[r2SCAN meta-GGA] AlGeMn2Th (space group I4mm, #107): E_f = -0.44 eV/atom
[r2SCAN meta-GGA] InTe (space group Fm-3m, #225): average volume per atom = 30.2 A^3/atom [experiment: volume = 29.22 Å³/atom (diffraction)]